Calculated properties

In the lab, NiFe (P4/mmm) shows a volume of 11.49 Å³/atom (diffraction). GGA-PBE predicts that L10 NiFe (P4/mmm) has an atomic volume of 11.4 Å³/atom. PET-OMat-S (machine-learned potential) predicts that MnPtCo₂Ni₄ (Pmm2) has an atomic volume of 11.7 Å³/atom.